ordered Sn0.25Si0.75O2 (P1, triclinic), cell parameters taken from Si3GeO8 / DFT-PBEsol / calculated min. direct gap: 3.841 eV
Mn3Ni6InGa2 (P-3m1), -1.2% biaxial strain in the (0001) plane / DFT-PBE / calculated band gap Eg: 0.0 eV
Ba2ZrPbO6 (I4/m, tetragonal), +1.6% (001) biaxial strain / DFT-r2SCAN (remark: doubtful) / orientationally averaged effective hole mass (harmonic average): 1.469 mₑ
Ti2AgCu (P4mm, tetragonal), +0.75% (001) biaxial strain / DFT-PBEsol / density of states at the Fermi level: 0.622 states/eV per atom / Fermi-surface average of vF: 3.667 10⁵ m/s
MgSiN2 (R3m, rhombohedral), -1.5% (0001) biaxial strain / SCAN / calculated min. direct gap: 2.269 eV; vs observed: MgSiN2 (Pna21): smallest direct gap = 6.35 eV (film, optical transmittance)
Sr2NiAl3O8 (P21) / PBE+U / largest local magnetic moment (spin contribution): 2.110 μ_B
HfSi5Ge5C (Cm, monoclinic) / revPBE / formation enthalpy: 0.1 eV/atom
ordered Sr0.5Ca0.5WO4 (I-4, tetragonal), under 15 GPa pressure / r2SCAN+SOC / mean atomic volume: 12 Å3/atom
ordered In0.5Al0.5P0.5Sb0.5 (Pmm2, orthorhombic) / GW (G₀W₀@PBE) / calculated band gap Eg: 0.5 eV
SnSSe (Cc, monoclinic) / MACE-MPA-0+D3(BJ) (machine-learned potential) / formation enthalpy: -0.4 eV/atom
Pt6GaAs (P4/mmm, tetragonal) / PET-OMAD-S (machine-learned potential) / isotropic shear modulus μ (Hill approximation): 51.05 GPa / polycrystalline Young's modulus (Hill): 142.1 GPa / c11: 269.2 GPa / c12: 196.8 GPa / c13: 187.9 GPa / c33: 276.8 GPa
BiSc3O6 (R3, rhombohedral) / DFT-PBE / formation enthalpy: -2.9 eV/atom
MgCd2ZnO4 (Cm), at 5 GPa / HSE06@PBE / calculated min. direct gap: 1.881 eV
NaInClBr (Amm2, orthorhombic) / rev-vdW-DF2 / calculated density: 3.601 g/cm3 / ⟨dNN⟩: 2.864 Å / unit-cell edge length a: 4.344 Å / lattice parameter b: 4.221 Å / cell parameter along the c axis: 12.74 Å / mean distance d_avg of the 3 nearest atoms from the Na site: 2.913 Å
ordered W0.5Mo0.5 (Cmmm, orthorhombic) / DFT-r2SCAN / bulk modulus B0: 297 GPa
HfZr2TiO8 (P-4m2) / DFT-HSE06 / calculated band gap Eg: 3.8 eV
WSSe (P-3m1), +1.5% uniaxial strain along [11-20] / CHGNet 0.3.0+D3(BJ) (machine-learned potential) / mean atomic volume: 19 Å3/atom
Bi2FeAlO6 (R3, rhombohedral), +2% (0001) biaxial strain / DFT-PBEsol (remark: not the ground state; doubtful) / elastic strain energy: 9.622 meV atom⁻¹
beta-Si3N4, ε = +3% along [11-20], all other strain components zero / DFT-PBE / calculated band gap Eg: 4.3 eV; vs observed: unstrained Si3N4 (amorphous): band gap = 5.0 eV (stoichiometric)
TiNi3 (Pm-3m), on the lattice of TiPt3 / DFT-PBEsol / electronic density of states near the Fermi level (within about 0.2 eV): 1.194 states/eV per atom / Fermi-surface average of vF: 1.050 10⁵ m/s / isotropic shear modulus μ (Hill approximation): 42.89 GPa / polycrystalline Young's modulus (Hill): 95.82 GPa / c11: 93.66 GPa / c12: 15.75 GPa
beta-quartz GeO2 (P6222) / DFT (LDA) / calculated band gap Eg: 3.1 eV; vs observed: GeO2 (rutile, P42/mnm): band gap = 4.68 eV
ordered Hf0.5Zr0.5SnS4 (P3m1, trigonal) / PBE+D3(BJ) / mean atomic volume: 22 Å3/atom
PdAuSn4Sb4 (C222, orthorhombic), +1.2% uniaxial deformation along [010] / DFT-PBE (remark: doubtful) / electronic density of states near the Fermi level (within about 0.2 eV): 0.508 states/eV per atom / elastic strain energy: 0.810 meV atom⁻¹
VTaO4 (P-4m2, tetragonal) / DFT-PBE / largest local magnetic moment (spin contribution): 1.518 μ_B